Calculated properties

r2SCAN meta-GGA gives CsBiF4 (space group R-3m) a computed band-gap energy of 5.18 eV.
DFT (PBEsol) predicts that Al2NP (space group R3m) (uniaxial strain ε = -0.8% along [1-100]) has a computed band-gap energy of 0.00 eV.
SCAN gives BaSrAs (space group I4/mmm) a computed band-gap energy of 0.00 eV.
optB88-vdW gives Sr2RuNbO6 (space group I4/m) a computed band-gap energy of 0.00 eV.
GW (G₀W₀@PBE) gives Ca2H2ClBr (space group P4mm) a computed band-gap energy of 6.30 eV.
r2SCANh gives TiZr2O6 (space group Immm) (at 3 gigapascals) a computed band-gap energy of 2.99 eV.
HSE06@PBE predicts that a sheet of GaAsP2 (-0.75% uniaxial strain along a shortest lattice vector) has a computed band-gap energy of 1.07 eV.
As measured, unstrained BaPb3 (R-3m) has a band gap of 0 eV (a metal, no gap). r2SCAN meta-GGA predicts that BaPb3 (space group R-3m) (-2.25% biaxial strain in the (0001) plane) has a computed band-gap energy of 0.00 eV.
Experiment gives unstrained NaCl (NaCl type, Fm-3m) a band gap of 8.5 eV. GW (G₀W₀@PBE) gives rock-salt NaCl (space group Fm-3m) (uniaxial strain ε = +1.5% along [111]) a computed band-gap energy of 8.06 eV.
revPBE gives ZnSO4 (space group F-43m) a computed band-gap energy of 4.64 eV.
DFT-LDA predicts that Hg2AuBi (space group F-43m) (at 6 GPa) has a computed band-gap energy of 0.00 eV.
DFT (PBE) gives Cd2Mg3Se2Te3 (space group Cm) a computed band-gap energy of 1.29 eV.
Experiment gives unstrained ZrO2 (phase not stated) a band gap of 5.8 eV. HSE06@PBE predicts that ferroelectric orthorhombic ZrO2 ((001)-plane biaxial strain: +2%, cell clamped out of plane) has a computed band-gap energy of 5.85 eV.
HSE06@PBE gives Ga4Al4NP7 (space group Cm) (shear strain of +3.6% between the [001] and [010] directions) a computed band-gap energy of 0.95 eV.
HSE06@PBE predicts that monoclinic ZnWO4 has a computed band-gap energy of 4.61 eV.
DFT (PBEsol) gives a 2D slab of Ti2Sn2SSe7 a computed band-gap energy of 0.00 eV.